Calculated properties

We ran HSE06 on InAl2BN4 in #6 (cell parameters taken from GaAl2BN4) and found that its calculated band gap is 3.9 eV.
When Au3InGa2C3 in #189 is calculated with PET-MAD-S 1.6 (machine-learned potential), the lowest optical phonon at the zone centre (negative if imaginary) is 17.46 cm⁻¹.
When Pb3CdS4 in #47 is calculated with SevenNet-0 (machine-learned potential), the volume is 26 Å³ per atom.
When V4CrN5 in #87 is calculated with LAK (remark: doubtful: it includes the strain energy of another functional's geometry), the formation energy is -1.0 eV per atom.
When CdHg2Zn2S5 in #44 is calculated with MACE-MPA-0 (machine-learned potential), the formation energy is -0.5 eV per atom.
When AlB3N4 in #156 is calculated with PBEsol, the calculated band gap is 3.4 eV.
When HfZrTi2O8 in #35 (uniaxially strained by -0.5% along [100]) is calculated with r2SCAN, the longest distance from Zr to its first shell of neighbours is 2.095 Å and the mean transverse strain is 0.065 %.
When LaRu4Sb12 in Im-3 is calculated with PBE, the volume is 24 Å³ per atom.
When Mg6S4SeTe in #156 is calculated with PBEsol, the formation energy is -1.3 eV per atom.
We ran PET-OMat-S (machine-learned potential) on CrMoN2 in Pmm2 and found that its formation energy is -0.5 eV per atom.
We ran MACE-MPA-0 (machine-learned potential) on BaSr2Ru3O9 in P4/mmm (-1.6% biaxial strain in the (100) plane) and found that its energy relative to the unstrained cell is 4.575 meV/atom and its mean in-plane stress, positive in tension is -3.652 GPa.
We ran r2SCAN on CeC3O6H3 in R3m and found that its net magnetic moment is 0.1 μB per atom.
When Mg4CdO5 in #139 is calculated with SevenNet-l3i5 (machine-learned potential), the shear modulus (Hill average) is 79.18 GPa, the Young's modulus (Hill average) is 202.1 GPa, the elastic constant C11 is 269.4 GPa, the elastic constant C12 is 83.40 GPa, the elastic constant C13 is 101.4 GPa and the elastic constant C33 is 243.7 GPa.
We ran r2SCAN on TiV3O8 in Cm (-1.2% biaxial strain in the (001) plane) and found that its lattice constant a is 11.88 Å, its lattice constant b is 3.663 Å, its lattice constant c is 6.502 Å, its density is 4.024 g/cm³, its mean distance to the nearest neighbour is 1.807 Å and its shortest distance from V to its first shell of neighbours is 1.669 Å.
We ran HSE06 on Y3InN4 in #221 and found that its calculated smallest direct gap is 0.694 eV.
We ran MACE-MPA-0 (machine-learned potential) on rhombohedral BiAlO3 in R3c (+2% biaxial strain in the (0001) plane) and found that its volume is 12 Å³ per atom.
When a sheet of V2MoReSeS7 is calculated with PBEsol (remark: doubtful), the ionization potential is 5.5 eV.
We ran GLLB-SC on HfZr3S8 in P1 and found that its calculated smallest direct gap is 2.011 eV.
We ran GW (G0W0 from PBE) on MgSiN2 in #160 and found that its calculated band gap is 3.0 eV. Measurements on MgSiN2 (Pna21) find a band gap of 5.6 eV (X-ray emission and absorption).
When WMoSe2Te2 in P21/m (+2.25% uniaxial strain along [100]) is calculated with LDA, the density of states within about 0.4 eV of the Fermi level is 0.350 states/eV per atom.
We ran PBEsol on KLiMn3O6 in #5 (remark: doubtful: the gap is so narrow that the bands may be crossed or inverted) and found that its calculated band gap is 0.0 eV.
When K3ClI2 in #164 (-1.2% (11-20) biaxial strain) is calculated with r2SCAN, the calculated smallest direct gap is 4.487 eV.
We ran PBEsol on ScGaAl2N4 in P-42m and found that its volume is 12 Å³ per atom.
When Li2HOI in #62 is calculated with PBE, the volume is 20 Å³ per atom. Experiment gives it a volume of 19.12 Å³/atom (diffraction).
When TaNbSe3 in P21/m is calculated with WC, the density of states within about 0.2 eV of the Fermi level is 0.446 states/eV per atom.
When 4H-Ge in #194 is calculated with PBEsol (remark: doubtful: the k-mesh, or the interpolation on it, may be too coarse; without LO-TO splitting), the highest zone-center phonon frequency is 289 cm⁻¹. In the lab, Ge (diamond cubic, Fd-3m) shows a highest zone-centre phonon of 300.5 cm⁻¹ (300 K, micro-Raman spectroscopy).
When Cu2AgF3 in P-3m1 is calculated with PBEsol (remark: doubtful), the density of states within about 0.2 eV of the Fermi level is 0.629 states/eV per atom and the spin polarisation near the Fermi level is -61.88 %.
We ran r2SCAN on CaNb2O6 in #225 and found that its Poisson's ratio (Hill average) is 0.285, its longitudinal speed of sound in a polycrystal is 8.948 km/s, its transverse speed of sound in a polycrystal is 4.910 km/s and its elastic Debye temperature is 677.4 K.
When Ta2TiAl9 in #69 is calculated with MACE-MPA-0 (machine-learned potential) (remark: without LO-TO splitting), the highest zone-center phonon frequency is 373 cm⁻¹.
We ran PBEsol on AgGeF6 in #2 (cell parameters taken from AgSnF6) and found that its density of states within about 0.2 eV of the Fermi level is 0.536 states/eV per atom.
We ran PBE on AuAgTl6 in #166 (remark: doubtful) and found that its density of states within about 0.2 eV of the Fermi level is 0.446 states/eV per atom.
We ran PBEsol on CsCl-type CoFe and found that its net magnetic moment is 2.3 μB per atom. In experiments on it, the saturation moment per atom is 2.5 μB (ordered CsCl type, 298 K, atomically ordered, approximate value).